Computed values

r2SCAN gives Ac2MgHfO6 (space group P21/c) a volume of 13.6 Å³ per atom.
In the lab, Li2CdGeS4 (Pmn21) shows a volume of 21.10 Å³/atom (296 K, diffraction). r2SCAN gives wurtz-stannite Li2CdGeS4 a volume of 21.3 Å³ per atom.
r2SCAN+rVV10 predicts that RbH2Br2Cl (space group Imm2) has a volume of 26.4 Å³ per atom.
Measurements on ZnCN2 (I-42d) find a volume of 13.16 Å³/atom (293 K, diffraction). rev-vdW-DF2 gives ZnCN2 (zinc carbodiimide) (space group I-4m2) a volume of 13.1 Å³ per atom.
HSE06 predicts that Sc2(CO3)F4 (space group Amm2) has a volume of 14.0 Å³ per atom.
PBE gives La2RuON2 (space group Imm2) a volume of 15.3 Å³ per atom.
PBE gives YbRh2Si2 (ytterbium dirhodium disilicide) (space group I4/mmm) a volume of 16.5 Å³ per atom.
r2SCAN predicts that LaRuPtSi2 (space group I-4m2) has a volume of 17.9 Å³ per atom.
r2SCAN predicts that ScMg2 (space group Fd-3m) has a volume of 23.4 Å³ per atom.
Experimentally, CaBr2 (Pnnm) has a volume of 32.74 Å³/atom (diffraction). r2SCAN+rVV10 predicts that CaBr2 (space group R-3m) has a volume of 32.2 Å³ per atom.
PBEsol gives RaCuTeF (space group P4/nmm) a volume of 23.4 Å³ per atom.
r2SCAN+rVV10 predicts that SnNbSe2 (space group P-6m2) has a volume of 22.3 Å³ per atom.
r2SCAN+rVV10 predicts that Hg2SnCl6 (space group P1) has a volume of 29.3 Å³ per atom.
r2SCAN+rVV10 gives In3SeBr3 (space group Pmc21) a volume of 31.3 Å³ per atom.
PBEsol predicts that Ba2AlGeSi2 (space group P-6m2) has a volume of 26.0 Å³ per atom.
r2SCAN gives CaZrGeO5 (space group P-1) a volume of 13.3 Å³ per atom.
r2SCAN gives Ti2TaSb (space group Fm-3m) a volume of 17.4 Å³ per atom.
r2SCAN+rVV10 gives CaIBr (calcium bromide iodide) (space group Pnma) a volume of 37.5 Å³ per atom.
r2SCAN predicts that BaTh4P5 (space group R-3m) has a volume of 27.0 Å³ per atom.
r2SCAN+rVV10 predicts that KNaTeS2 (space group Cmc21) has a volume of 26.3 Å³ per atom.
r2SCAN+rVV10 gives AgGaSiSe4 (space group I-4) a volume of 24.2 Å³ per atom.
r2SCAN gives Ti3CAs (space group Cmcm) a volume of 13.7 Å³ per atom.
r2SCAN predicts that RaSr2Ca (space group Fm-3m) has a volume of 55.5 Å³ per atom.
r2SCAN gives TiOF2 (space group P1) a volume of 13.9 Å³ per atom.